crystal	symmetry	system	experiment	method	remark	result
trigonal NbSnS₃Se	P3m1, no. 156	using the VSnS₃Se cell parameters	-	PBE+D3(BJ)	-	mean distance to the nearest neighbour 2.538 Å; mean distance from the Nb site to its 6 nearest neighbours 2.502 Å
rhombohedral CoCu₂Al	R3m, no. 160	-	-	MACE-MPA-0 (machine-learned potential)	-	shear modulus (Hill average) 52.16 GPa; Young's modulus (Hill average) 138.3 GPa; elastic constant C11 208.7 GPa; elastic constant C12 89.68 GPa; elastic constant C13 84.82 GPa; elastic constant C33 260.3 GPa
rhombohedral In₃Ga₄P₇	R3m, no. 160	-	-	PET-OMat-S (machine-learned potential)	-	shear modulus (Hill average) 38.21 GPa; Young's modulus (Hill average) 96.10 GPa; elastic constant C11 120.7 GPa; elastic constant C12 39.61 GPa; elastic constant C13 33.38 GPa; elastic constant C33 140.7 GPa
KYSn2O6	Amm2	at 5 GPa	-	DFT (r2SCAN)	-	hole mass (harmonic mean over directions) 1.581 m_e
orthorhombic Ti₂W₃	Fmmm, no. 69	(010) biaxial strain, ε = -1.5%	-	PET-MAD-S 1.6 (machine-learned potential)	-	volume 15.8 Å³/atom
trigonal CdSiMoO₆	P312, no. 149	+1.2% strain applied along the [1-100] axis	-	DFT (PBEsol)	-	computed band gap 1.76 eV
tetragonal CoPt₂Si₆	I4/mmm, no. 139	-	-	LDA (VWN)	-	density of states within about 0.2 eV of the Fermi level 0.168 states/eV per atom
trigonal ordered Sn₁.₅Si₃.₅C	P3m1, no. 156	at 8 GPa	-	DFT (PBE)	-	density of states within about 0.4 eV of the Fermi level 0.244 states/eV per atom
MnTiO3	R3c	-2.25% biaxial strain in the (0001) plane, other dimensions held	unstrained MnTiO3 (R3c): ordered moment = 3.9 μB (for Mn, 2 K, neutron diffraction)	DFT (PBEsol)	-	largest spin moment on one atom 3.908 μB; energy relative to the unstrained cell 15.13 meV/atom; mean in-plane stress, positive in tension -9.986 GPa
PbZnTe2	P-6m2	-	-	PET-MAD-S 1.6+D3(BJ) (machine-learned potential)	-	volume 38.3 Å³/atom
monoclinic CaPbHfTiO₆	Pm, no. 6	at 6 GPa	-	DFT (r2SCAN)	doubtful: the cells may differ in a second way, such as a distortion that only some of them made, so their differences needn't come from the stated change	lattice constant a 3.946 Å; lattice constant b 3.931 Å; lattice constant c 8.054 Å; density 7.572 g/cm³; mean distance to the nearest neighbour 2.027 Å; shortest distance from O to its first shell of neighbours 1.775 Å
rhombohedral KBiO₂	R-3m, no. 166	at 7.5 GPa	KBiO2 (C2/c) at ambient pressure: volume = 18.92 Å³/atom (diffraction)	DFT (r2SCAN)	-	volume 16.1 Å³/atom
rutile cobalt(II) fluoride	-	(001) biaxial strain, ε = -1.5%	-	DFT (PBEsol)	doubtful	computed smallest direct gap 0.300 eV
tetragonal Hf₂GeSiO₈	I-4, no. 82	at 12 GPa	-	PBE0@PBE	-	computed band gap 7.57 eV
hexagonal WC	P-6m2	-	volume = 10.32 Å³/atom (diffraction)	rSCAN	-	volume 10.4 Å³/atom
monoclinic W₂MoReS₈	Pm, no. 6	-	-	DFT (LDA)	-	volume 17.2 Å³/atom
tetragonal Sr₂RuSnO₆	P4/mmm, no. 123	-	-	MACE-MPA-0 (machine-learned potential)	-	volume 13.3 Å³/atom
beta-GaAlO₃	-	-0.8% strain applied along the [100] axis	-	DFT (PBEsol)	-	longest distance from O to its first shell of neighbours 2.070 Å; mean transverse strain 0.235 %
tetragonal LiBeAs	P4/nmm, no. 129	(110) biaxial strain, ε = +1.5%	-	PBEsol+D3(BJ)	-	lowest optical phonon at the zone centre (negative if imaginary) 110.8 cm⁻¹
indium phosphide (InP)	-	-1% strain applied along the [110] axis	-	DFT (PBE)	-	lowest optical phonon at the zone centre (negative if imaginary) 283.4 cm⁻¹
trigonal Ga₂InAsSb₂	P3m1, no. 156	-	-	DFT (PBEsol)	-	lattice constant a 4.315 Å; lattice constant c 10.63 Å; density 5.548 g/cm³; mean distance to the nearest neighbour 2.617 Å
Co3NiGe4	R3	+0.8% biaxial strain in the (0001) plane	-	DFT (r2SCAN)	-	computed band gap 0.00 eV
antimony telluride (Sb₂Te₃)	-	two-dimensional (2D) nanosheet, uniaxial Δa/a_0 = -1.6%, with a the shortest lattice vector	-	DFT (PBEsol)	-	energy relative to the unstrained cell 1.697 meV/atom; uniaxial stress, positive in tension -0.987 N/m
cubic PtTl₄	Im-3m, no. 229	-	-	DFT (PBE)	-	computed band gap 0.00 eV